Simulation summary

We ran DFT (PBE) on GaAlO3 in R32 and found that its calculated density is 5.097 g/cm3, its mean nearest-neighbor separation is 1.915 Å, its length of lattice vector a is 4.942 Å, its lattice parameter c is 13.37 Å and its average of the 6 shortest interatomic distances from the Ga site is 2.021 Å.
We ran r2SCAN meta-GGA on chalcopyrite-type zinc tin phosphide and found that its calculated density is 4.525 g/cm3, its mean nearest-neighbor separation is 2.415 Å, its length of lattice vector a is 5.648 Å, its lattice parameter c is 11.32 Å and its average of the 4 shortest interatomic distances from the Sn site is 2.519 Å. Measurements on it find a density of 4.52 g/cm³ (chalcopyrite, 298 K, X-ray) and a = 5.65, c = 11.3 Å.
When Y3Sc2GaN6 in P2/m is calculated with r2SCAN meta-GGA, the calculated density is 5.428 g/cm3, the mean nearest-neighbor separation is 2.249 Å, the length of lattice vector a is 5.810 Å, the b-axis lattice constant is 3.300 Å, the lattice parameter c is 8.146 Å and the angle β between the conventional lattice vectors a and c is 91.35 degrees.
When niobium diphosphide in I4/mmm is calculated with DFT (PBEsol), the calculated density is 6.135 g/cm3, the mean nearest-neighbor separation is 2.649 Å, the length of lattice vector a is 3.238 Å, the lattice parameter c is 7.995 Å and the average of the 10 shortest interatomic distances from the P site is 2.652 Å. Experimentally, NbP2 (C2/m) has a density of 5.392 g/cm³ (X-ray).
We ran r2SCAN meta-GGA on HAlO2 in Pa-3 (+1.6% uniaxial strain along [001]) and found that its calculated density is 3.669 g/cm3, its mean nearest-neighbor separation is 1.372 Å, its smallest first-neighbour distance of oxygen is 1.182 Å, its longest center-to-vertex distance in the O coordination polyhedron is 1.182 Å and its strain averaged over the two transverse directions is -0.300 %. As measured, unstrained HAlO2 (phase not stated) has a density of 3.01 g/cm³.
We ran DFT (PBEsol) on LuBiAl2O6 in Fm-3m and found that its calculated density is 8.757 g/cm3, its mean nearest-neighbor separation is 2.003 Å, its length of lattice vector a is 7.399 Å and its average of the 12 shortest interatomic distances from the Bi site is 2.616 Å.
When tungsten trisulphide in P4/mbm is calculated with DFT (PBEsol), the calculated density is 3.686 g/cm3, the mean nearest-neighbor separation is 2.166 Å, the length of lattice vector a is 11.55 Å, the lattice parameter c is 3.784 Å and the minimum W–neighbor distance d_min is 2.122 Å.
We ran DFT-LDA on Be2SnSiN4 in I-42m and found that its calculated density is 4.890 g/cm3 and its mean nearest-neighbor separation is 1.791 Å.
We ran DFT (PBE) on B2 NiAl in Pm-3m and found that its calculated density is 5.882 g/cm3, its mean nearest-neighbor separation is 2.504 Å, its length of lattice vector a is 2.892 Å and its average of the 8 shortest interatomic distances from the Al site is 2.504 Å. Measurements on it find a density of 5.9 g/cm³ (B2, approximate) and a = 2.881 Å (B2).
When platinum silicide in F-43m is calculated with DFT (PBEsol), the calculated density is 9.565 g/cm3, the mean nearest-neighbor separation is 2.326 Å, the length of lattice vector a is 5.371 Å and the minimum Pt–neighbor distance d_min is 2.326 Å. Experimentally, PtSi (MnP type, Pnma) has a density of 12.394 g/cm³ (X-ray density).
We ran r2SCAN meta-GGA on Ba2MgMoO6 in Fm-3m and found that its calculated density is 6.147 g/cm3, its mean nearest-neighbor separation is 2.136 Å, its length of lattice vector a is 8.095 Å and its average of the 6 shortest interatomic distances from the Mg site is 2.116 Å. In the lab, it shows a = 8.084 Å.
When InGaN2 in P3m1 is calculated with DFT (PBEsol), the calculated density is 6.586 g/cm3, the mean nearest-neighbor separation is 1.993 Å, the length of lattice vector a is 3.354 Å, the lattice parameter c is 5.501 Å and the average of the 4 shortest interatomic distances from the Ga site is 1.998 Å.
We ran DFT (PBEsol) on LuFe2Pb2 in I4/mmm and found that its calculated density is 11.43 g/cm3, its mean nearest-neighbor separation is 2.730 Å, its length of lattice vector a is 3.446 Å, its lattice parameter c is 17.15 Å and its average of the 8 shortest interatomic distances from the Lu site is 3.224 Å.
When RuBN2 in P-6m2 is calculated with rVV10, the calculated density is 4.744 g/cm3, the mean nearest-neighbor separation is 1.754 Å, the length of lattice vector a is 3.037 Å, the lattice parameter c is 6.129 Å and the average of the 3 shortest interatomic distances from the Ru site is 1.754 Å.
We ran DFT (PBE) on MgGeO3 in Cm and found that its calculated density is 4.284 g/cm3, its mean nearest-neighbor separation is 1.847 Å, its length of lattice vector a is 12.70 Å, its b-axis lattice constant is 3.005 Å, its lattice parameter c is 6.062 Å and its angle β between the conventional lattice vectors a and c is 103.8 degrees. Measurements on MgGeO3 (ilmenite, R-3) find a density of 4.97 g/cm³.
We ran DFT (PBE) on cubic perovskite yttrium orthoaluminate in Pm-3m and found that its calculated density is 5.317 g/cm3, its mean nearest-neighbor separation is 2.010 Å, its length of lattice vector a is 3.713 Å and its minimum Al–neighbor distance d_min is 1.856 Å. Experiment gives YAlO3 (orthorhombic, Pnma) a density of 5.35 g/cm³ (single crystal, undoped).
We ran DFT (PBE) on cubic PbTiO3 in Pm-3m (started as Pmmm) and found that its calculated density is 8.064 g/cm3, its mean nearest-neighbor separation is 2.148 Å, its length of lattice vector a is 3.966 Å and its minimum Pb–neighbor distance d_min is 2.805 Å. Measurements on it find a = 3.961 Å (cubic perovskite). Measurements on PbTiO3 (P4mm) find a density of 7.9 g/cm³ (single crystal).
We ran DFT (PBE) on Ba2SrHf3O9 in P-3m1 and found that its calculated density is 7.892 g/cm3, its mean nearest-neighbor separation is 2.260 Å, its length of lattice vector a is 5.914 Å, its lattice parameter c is 7.238 Å and its average of the 6 shortest interatomic distances from the Hf site is 2.090 Å.
When MoFeCuMg in P4mm is calculated with DFT (PBEsol), the calculated density is 7.135 g/cm3, the mean nearest-neighbor separation is 2.580 Å, the length of lattice vector a is 2.649 Å, the lattice parameter c is 7.948 Å and the average of the 14 shortest interatomic distances from the Mg site is 2.928 Å.
We ran DFT (PBE) on Ta3Hf5Si8 in Pmm2 and found that its calculated density is 10.03 g/cm3, its mean nearest-neighbor separation is 2.647 Å, its length of lattice vector a is 3.765 Å, its b-axis lattice constant is 7.432 Å, its lattice parameter c is 9.824 Å and its average of the 12 shortest interatomic distances from the Hf site is 2.989 Å.
We ran r2SCAN+D3(BJ) on ordered SnS1.25Se0.75 in Pm (Pm ordered phase, 46% dissimilar pairs) and found that its calculated density is 4.959 g/cm3, its mean nearest-neighbor separation is 2.604 Å, its length of lattice vector a is 6.438 Å, its b-axis lattice constant is 3.724 Å, its lattice parameter c is 12.18 Å and its angle β between the conventional lattice vectors a and c is 90.34 degrees.
When HfMoN2 in P-3m1 is calculated with DFT (PBEsol), the calculated density is 11.75 g/cm3, the mean nearest-neighbor separation is 2.207 Å, the length of lattice vector a is 2.926 Å, the lattice parameter c is 5.761 Å and the average of the 6 shortest interatomic distances from the Hf site is 2.248 Å.
When Fe4Co3Pt in P4/mmm is calculated with DFT (PBE), the calculated density is 10.14 g/cm3, the mean nearest-neighbor separation is 2.467 Å, the length of lattice vector a is 5.819 Å, the lattice parameter c is 2.880 Å and the average of the 8 shortest interatomic distances from the Pt site is 2.602 Å.
When NaCl-type hafnium monocarbide is calculated with DFT (PBEsol), the calculated density is 12.91 g/cm3, the mean nearest-neighbor separation is 2.306 Å, the length of lattice vector a is 4.611 Å and the average of the 6 shortest interatomic distances from the Hf site is 2.306 Å. Measurements on HfC (Fm-3m) find a density of 12.7 g/cm³ (face-centred cubic, theoretical density) and a = 4.64 Å.
We ran DFT (PBE) on LaYAl2O6 in P-3m1 and found that its calculated density is 4.876 g/cm3, its mean nearest-neighbor separation is 1.959 Å, its length of lattice vector a is 3.608 Å, its lattice parameter c is 11.41 Å and its average of the 5 shortest interatomic distances from the Al site is 1.968 Å.
When Hf3W2N5 in R-3m is calculated with DFT (PBEsol), the calculated density is 15.05 g/cm3, the mean nearest-neighbor separation is 2.201 Å, the length of lattice vector a is 3.144 Å, the lattice parameter c is 37.63 Å and the average of the 6 shortest interatomic distances from the W site is 2.189 Å.
When Pb3Cu3Sb2WO14 in P321 is calculated with DFT (PBE), the calculated density is 6.777 g/cm3, the mean nearest-neighbor separation is 1.978 Å, the length of lattice vector a is 8.721 Å, the lattice parameter c is 5.445 Å and the average of the 4 shortest interatomic distances from the Cu site is 1.981 Å.
When lithium metathioborate in I-42d is calculated with DFT (PBE), the calculated density is 2.285 g/cm3, the mean nearest-neighbor separation is 2.063 Å, the length of lattice vector a is 5.369 Å, the lattice parameter c is 8.256 Å and the average of the 4 shortest interatomic distances from the Li site is 2.422 Å.
We ran DFT (PBE) on Ru2PtNi9 in P4/mmm and found that its calculated density is 10.74 g/cm3, its mean nearest-neighbor separation is 2.536 Å, its length of lattice vector a is 3.636 Å, its lattice parameter c is 10.82 Å and its average of the 12 shortest interatomic distances from the Ru site is 2.551 Å.
We ran DFT (PBEsol) on BaVO2S in Pmm2 (AFM, alternating (001) planes) and found that its calculated density is 4.945 g/cm3 and its mean nearest-neighbor separation is 2.122 Å.
We ran DFT (PBE) on AlGa2As3 in Imm2 and found that its calculated density is 4.579 g/cm3, its mean nearest-neighbor separation is 2.482 Å, its length of lattice vector a is 4.060 Å, its b-axis lattice constant is 12.18 Å, its lattice parameter c is 5.738 Å and its average of the 4 shortest interatomic distances from the Al site is 2.480 Å.
When Al3BAs4 in R3m is calculated with DFT (PBEsol), the calculated density is 3.942 g/cm3, the mean nearest-neighbor separation is 2.312 Å, the length of lattice vector a is 3.859 Å, the lattice parameter c is 38.36 Å and the average of the 4 shortest interatomic distances from the Al site is 2.417 Å.